1. VMo7 in Im-3m: r2SCAN net moment 0.00 μB/atom
2. NaTl3 in Pm-3m, No. 221: r2SCAN energy of formation -0.09 eV/atom
3. AlScZn in Imma, No. 74: anisotropic Eliashberg theory in PBEsol superconducting temperature by anisotropic Eliashberg theory 0.3 K
4. AsISe in Pnma, No. 62: rev-vdW-DF2 density 5.38 g/cm³, energy above competing phases 8 meV/atom
5. AgInSiTe4 in I-4, No. 82: r2SCAN+rVV10 density 5.72 g/cm³, energy above competing phases -7 meV/atom, cohesive energy 3.19 eV/atom
6. scandium dichloride in P-3m1, No. 164: r2SCAN+rVV10 least plasma energy over polarisations 0.29 eV, share of sunlight that a flat surface absorbs 53 %, plasmonic quality −ε1/ε2 at 633 nm 0.00, reflectance at 633 nm 55 %
7. BST50 in R3m, No. 160: r2SCAN shear modulus 62 GPa, Young's modulus 162 GPa
8. B3Ba4N6Rb in Im-3m, No. 229: r2SCAN net moment 0.00 μB/atom
9. F2OSn2 in C2/m, No. 12: the Bethe-Salpeter equation (on r2SCAN's bands) binding energy of the lowest singlet exciton by the Bethe-Salpeter equation 0.381 eV, height of the first bright exciton above the lowest singlet 2 meV, separation of the lowest singlet from the first that isn't dark 2 meV, total oscillator strength of the first bright exciton 2.62 per nm³, best-polarised oscillator strength of the first bright exciton 7.8 per nm³
10. C22Cd5Ta22 in I4/mmm, No. 139: r2SCAN density 13.29 g/cm³, energy above competing phases 36 meV/atom, cohesive energy 7.68 eV/atom, states at Fermi level 0.31 per eV per atom
11. Br7ClSn4 in Pm, No. 6: an independent-particle absorption spectrum (r2SCAN+rVV10, shifted to HSE06's gap) birefringence at 589 nm 0.135, refractive index at 589 nm 2.50, computed height of the onset of absorption above the band gap 0.13 eV
12. lithium aluminum selenide in P3m1, No. 156: PBE computed band gap 0.93 eV; vs measured: LiAlSe2 (Pna21): band gap 3.6 eV (powder, optical band gap)
13. Nb3PdV4 in Im-3m, No. 229: r2SCAN+rVV10 width of the hyperbolic range of photon energy 0.00 eV, chroma C* 6, lightness L* 82, redness a* 2, yellowness b* 5, least plasma energy over polarisations 4.23 eV
14. BBrH4Li2 in Pna21, No. 33: r2SCAN density 1.83 g/cm³, energy above competing phases 9 meV/atom, cohesive energy 3.21 eV/atom
15. Bi2GeSe3Te in R3m, No. 160: r2SCAN+rVV10 energy of formation -0.30 eV/atom
16. ClF2GeLi in P21/m, No. 11: HSE06 computed band gap 5.58 eV
17. Cl2KTl in Fm-3m, No. 225: DD-r2SCANH with spin-orbit coupling computed band gap 5.61 eV
18. lead metastannate in R-3, No. 148: HSE06 computed band gap 4.31 eV; vs measured: PbSnO3 (Fd-3m): band gap 2.8 eV (powder, UV-vis diffuse reflectance)
19. LiSbSr in Pnma, No. 62: HSE06 computed band gap 1.17 eV
20. potassium difluoroiodate in Pca21, No. 29: r2SCAN+rVV10 energy of formation -1.58 eV/atom; vs measured: formation enthalpy -876.6 kJ/mol (single crystal, 298 K)
21. NbO5PdSb in Pm, No. 6: r2SCAN+rVV10 volume 14.6 Å³/atom
22. ZrMnGe in Pnma: r2SCAN density 7.10 g/cm³, energy above competing phases 6 meV/atom, cohesive energy 4.97 eV/atom, states at Fermi level 0.26 per eV per atom
23. β-lithium sodium sulfate: r2SCAN, of the electrons alone, at long wavelengths refractive index 1.499, birefringence 0.006; vs measured: refractive index 1.495 (trigonal 3m, along c)
24. F5HLiP in P-1, No. 2: HSE06 computed band gap 10.07 eV
25. pyrochlore yttrium dititanate: r2SCAN density 4.98 g/cm³, energy above competing phases 9 meV/atom, cohesive energy 7.05 eV/atom; vs measured: density 5.03 g/cm³ (pyrochlore, directly measured density)
26. Cl6OSW in C2, No. 5: r2SCAN+rVV10 net moment 0.00 μB/atom
27. sodium indate in R-3m, No. 166: r2SCAN+rVV10 mean electron mass 0.31 m_e
28. CdHgMgY in F-43m, No. 216: r2SCAN resistivity at 300 K of a square wire 8 nm wide in r2SCAN 23.3 μΩ cm
29. Rb2LiScF6 in Fm-3m: r2SCAN static permittivity 8.9
30. As3PSi2Zn2 in Fmm2, No. 42, temperature: 300, doping: 18: a relaxation time of 10 fs in r2SCAN with spin-orbit coupling peak power factor with electrons at 300 K for 10 fs 9.1 μW/(cm K²), peak power factor with holes at 300 K for 10 fs 5.8 μW/(cm K²)
31. CuN2Zr in P63/mmc, No. 194: r2SCAN largest atomic moment 0.31 μB, magnetisation 0.19 T, size of the spin polarisation at Fermi level 58 %, lead of parallel spins over the best other order 12 meV per magnetic atom
32. Ca2H4Pt in I4/mmm, No. 139, temperature: 600, bands: hse06, doping: 20: Boltzmann transport at a constant relaxation time (r2SCAN's bands fitted to HSE06's, with spin-orbit coupling) Seebeck coefficient with 10²⁰ holes per cm³ at 600 K from the bands alone 131 μV/K, conductivity mass with 10²⁰ holes per cm³ at 600 K 0.36 mₑ, complexity factor with 10²⁰ holes per cm³ at 600 K 2.1, peak power factor with holes at 600 K for 10 fs 13.6 μW/(cm K²), peak power factor with holes at 600 K for 10 fs along the best axis 20.4 μW/(cm K²), ratio of the best axis's peak power factor with holes at 600 K to the worst axis's at that doping 1000